LDA run on B2NP [R3m] (remark: without LO-TO splitting) finished: highest zone-center phonon = 1034 cm⁻¹
rVV10 run on H4FeMnO4 [P2/m] (remark: not the ground state; doubtful: the gap is so narrow that the bands may be inverted) finished: electron effective mass = 2.96 electron masses
GLLB-SC run on HfZrS2Se2 [P3m1], +1.2% biaxial strain in the (0001) plane finished: electron effective mass = 0.65 electron masses
Stillinger-Weber (force field) run on ordered ZnS0.6Se0.4 [Cm], uniaxially strained by +1% along [001] finished: energy relative to the unstrained cell = 0.633 meV/atom, uniaxial stress, positive in tension = 1.004 GPa
PBE run on Ge3Si3N8 [P-6], +2.4% biaxial strain in the (11-20) plane, other dimensions held finished: energy relative to the unstrained cell = 18.68 meV/atom, mean in-plane stress, positive in tension = 10.71 GPa
PBE run on Mn4Sc2Nd2Ge7 [Fmm2] finished: formation energy = -0.5 eV per atom
PW91 run on ScInO3 [R3c] finished: electron effective mass = 0.39 electron masses
PW91 run on In2GaAlO6 [R3] finished: calculated smallest direct gap = 1.982 eV
PBE run on marcasite FeS2, -1.5% biaxial strain parallel to (001) (remark: doubtful) finished: hole mass (harmonic mean over directions) = 0.873 m_e
r²SCAN run on ordered Sr0.5Ca0.5CO3 [Pmc21] finished: longest distance from Sr to its first shell of neighbours = 2.785 Å
LDA run on ordered ZrAs1.25P0.75 [Pm] finished: density of states within about 0.4 eV of the Fermi level = 0.187 states/eV per atom
LDA run on Li2SO3 [Cc] finished: elastic Debye temperature = 547.8 K
HSE06@PBE run on InAl2Sb3 [P3m1], +1% uniaxial strain along [0001] finished: calculated band gap = 1.3 eV
PBEsol run on NiMnNa2O4 [I-4m2], -0.8% biaxial strain parallel to (100) finished: magnetic moment = 0.4 μB per atom
SevenNet-0 (machine-learned potential) run on Zr2HfN3 [I4/mmm] finished: lowest optical phonon at the zone centre (negative if imaginary) = 95.50 cm⁻¹
PET-OMat-S (machine-learned potential) run on CoFe3B4 [C222] finished: bulk modulus = 256 GPa
r²SCAN run on hcp Re, 10 GPa finished: volume = 14 Å³ per atom; vs measured: Re (P63/mmc) at ambient pressure: volume = 14.71 Å³/atom (diffraction)
GFN1-xTB (tight binding) run on MoSeS [P-3m1], uniaxially strained by -0.5% along [11-20] (remark: doubtful: it relaxed to a cell whose proportions differ from the given one's by over 8%) finished: volume = 19 Å³ per atom
PBEsol+D3(BJ) run on demicheleite-(Cl) (BiSCl) finished: hole mass (harmonic mean over directions) = 0.678 m_e
LDA run on Sn6O [P-31m] (remark: doubtful: it includes the strain energy of another functional's geometry) finished: formation energy = -0.2 eV per atom
LDA run on ordered In0.75Ga0.25Sb0.25As0.75 [R3m], -0.5% biaxial strain parallel to (0001) finished: volume = 27 Å³ per atom
LAK run on Sn2ReMoS8 [Pmm2], uniaxially strained by +0.5% along [001] finished: calculated band gap = 0.0 eV
r²SCAN run on AgAl [Cmmm] finished: longest distance from Ag to its first shell of neighbours = 2.906 Å
PBEsol run on NbKO3 [Amm2] finished: lowest optical phonon at the zone centre (negative if imaginary) = -55.34 cm⁻¹
MACE-MPA-0 (machine-learned potential) run on ZnS [P63/mmc] finished: bulk modulus = 93 GPa; vs measured: ZnS (cubic, F-43m): bulk modulus = 77.1 GPa
PBE run on Nb5Si3 [P63/mcm], at 8 GPa finished: volume = 16 Å³ per atom; vs measured: Nb5Si3 (I4/mcm) at ambient pressure: volume = 15.91 Å³/atom (diffraction)
PBE run on ZrGeSi4N8 [Pm] finished: hole mass (harmonic mean over directions) = 1.272 m_e
PBEsol run on GaTlSb2 [P-4m2] finished: formation energy = 0.0 eV per atom
PBEsol run on VNbTi2O8 [Immm], -1.6% biaxial strain parallel to (010) finished: lattice constant a = 5.802 Å, lattice constant b = 6.565 Å, lattice constant c = 6.483 Å, density = 4.944 g/cm³, mean distance to the nearest neighbour = 1.937 Å, shortest distance from Ti to its first shell of neighbours = 1.929 Å
PBE+D3(BJ) run on In3GaSe3S [P3m1], +2.4% biaxial strain in the (0001) plane finished: strain normal to the (0001) plane = -1.510 %
HSE06@PBE run on ordered Hf0.5Zr0.5O2 [Pmmn] finished: calculated band gap = 6.2 eV
WC run on AlLiS2 [P3m1], +1.5% biaxial strain parallel to (0001) finished: volume = 20 Å³ per atom